DFT (PBEsol) predicts that Ir2O8TaV in #71 ((001) biaxial strain, ε = -0.5%) has a volume of 11 Å³ per atom.
DFT (PBEsol) gives C3Si2Ti in #156 ((10-10) biaxial strain, ε = +0.5%) a volume of 11 Å³ per atom.
N12 gives Ag2BaP2Sr in #164 ((0001) biaxial strain, ε = -3.6%) a volume of 23 Å³ per atom.
r2SCAN meta-GGA predicts that V2CrFe in Fm-3m has a volume of 12 Å³ per atom.
r2SCAN meta-GGA gives SrMgZn2Ge2 in P-3m1 (-2.4% biaxial strain in the (0001) plane) a volume of 20 Å³ per atom.
BEEF-vdW predicts that GaLaPdY in #38 has a volume of 26 Å³ per atom.
r²SCAN+D3(BJ)-ATM gives Nb3Pt2Ti3 in #25 a volume of 16 Å³ per atom.
GFN1-xTB (tight binding) predicts that Nb3SeS5 in R3 (remark: doubtful: it relaxed to a cell whose proportions differ from the given one's by over 8%) has a volume of 16 Å³ per atom.
As measured, unstrained CaGe2O5 (P1) has a volume of 11.28 Å³/atom (diffraction). PET-OMat-S (machine-learned potential) predicts that monoclinic CaGe2O5 (-3% axial strain in the [010] direction) has a volume of 12 Å³ per atom.
DFT (PBEsol) predicts that Au2Cu2ScSn in #44 has a volume of 17 Å³ per atom.
DFT-LDA predicts that CdHg4Te8Zn3 in #156 has a volume of 31 Å³ per atom.
PET-MAD-S 1.6 (machine-learned potential) predicts that CSi9 in #160 has a volume of 18 Å³ per atom.